FeSb (P63/mmc), spins ferromagnetic by r2SCAN → calculated E_g 0.0 eV
wurtzite CdSe (P63mc), at 2 GPa by LDA → volume 26 A^3/atom; vs experiment: CdSe (P63mc) at ambient pressure: volume 28.05 Å³/atom (diffraction)
TiSn3Se8 (C2/m), +1% biaxial strain in the (100) plane by LDA (remark: doubtful) → N(E) within ~0.4 eV of E_F 0.263 states/eV per atom
hexagonal germanium dioxide by MACE-MPA-0 (machine-learned potential) → ΔE relative to the rutile structure -6.74 meV/atom
TiMoS3Se (P3m1), +1.5% biaxial strain in the (0001) plane by rev-vdW-DF2 → a 3.323 angstrom, lattice parameter c 24.44 angstrom, ρ 4.533 g/cc, mean nearest-neighbour (NN) spacing 2.454 angstrom, minimum first-shell distance around Mo 2.433 angstrom, longest Mo bond length in the first coordination shell 2.554 angstrom
NiMo2 (P-3m1) by SevenNet-0 (machine-learned potential) (remark: doubtful: the cell is unstable against strain in DFT) → C11 273.4 GPa, C12 231.1 GPa, C13 194.8 GPa, C33 231.4 GPa, C44 -12.56 GPa
Nb2SrBaO6 (No. 123) by r2SCAN → a 4.069 angstrom, lattice parameter c 8.135 angstrom, ρ 6.247 g/cc, mean nearest-neighbour (NN) spacing 2.193 angstrom, minimum first-shell distance around Nb 2.004 angstrom, longest Nb bond length in the first coordination shell 2.064 angstrom
CoCsPO4 (No. 4) by r2SCAN → net spin moment 0.0 μB per atom
ordered Sn0.25Ge0.75 (No. 160), +1% biaxial strain in the (0001) plane by vdW-DF-C09 → N(E) within ~0.2 eV of E_F 0.061 states/eV per atom
SnCd2MgO4 (No. 156) by LDA → volume 15 A^3/atom
NiCoBr4, two-dimensional crystal, +1.5% biaxial strain in its plane by PBE → IP 6.1 eV
Fe4CaO8 (No. 166) by PBEsol → ρ 4.469 g/cc, mean nearest-neighbour (NN) spacing 1.921 angstrom, a 5.523 angstrom, lattice parameter c 16.52 angstrom, average Fe-site bond length (6 nearest neighbors) 1.888 angstrom
cubic strontium magnesium tungstate, +2.4% biaxial strain in the (001) plane by HSE06@PBE → calculated E_g 4.5 eV; vs experiment: unstrained Sr2MgWO6 (I4/m): optical gap 3.6 eV (at room temperature, from the onset of optical absorption)
Co9Fe (No. 38), -1% uniaxial strain along [010] by PET-OMat-S (machine-learned potential) → strain energy per atom 0.832 meV/atom, uniaxial stress (tension positive) -2.556 GPa
4H-germanium (No. 194), +2.4% biaxial strain in the (0001) plane by Tersoff (force field) → strain energy per atom 14.26 meV/atom, average in-plane stress (tensile positive) 4.033 GPa
LuAP (No. 160), -3% biaxial strain in the (0001) plane by PBE0@PBE → calculated E_g 6.5 eV
ZrGeTe (No. 129), +1.2% uniaxial strain along [001] by PBE+D3(BJ) → lowest ω_opt(Γ) (< 0 if imaginary) 97.53 cm⁻¹
Zr2GeSiO8 (No. 12) by HSEsol → calculated E_g 2.9 eV
antifluorite potassium telluride, +1% biaxial strain in the (110) plane, other dimensions held by PBE0@PBE → calculated E_g 3.5 eV
SnVTe4 (No. 10) by r2SCAN (remark: not the ground state) → N(E) within ~0.2 eV of E_F 0.640 states/eV per atom, spin polarization P close to the Fermi level 24.06 %, largest local spin magnetic moment μ_spin 1.702 Bohr magnetons
Ti2NbTa2C5 (R3m) by MACE-MPA-0 (machine-learned potential) → volume 11 A^3/atom
Pt3VSSe7 (No. 156) by LDA → enthalpy of formation -0.4 eV per atom
SnRu2SeS2 (No. 7), +1% biaxial strain in the (010) plane by SevenNet-0+D3(BJ) (machine-learned potential) → volume 17 A^3/atom
PbHgSSe (P3m1) by PBEsol → direction-averaged hole mass m_h (harmonic mean) 0.516 m_0